2H beta-GaSe | GGA-PBEsol | calculated E_gap: 0.87 eV; vs expt.: band gap 2.0 eV
rock-salt SiC (space group Fm-3m), +3.6% uniaxial strain along [111] | PBE+D3(BJ) | calculated E_gap: 0.00 eV; vs expt.: unstrained SiC (6-layer polytype, P63mc): band gap 3.02 eV (an indirect gap, less the exciton's binding energy, at 4.2 K, by photoluminescence)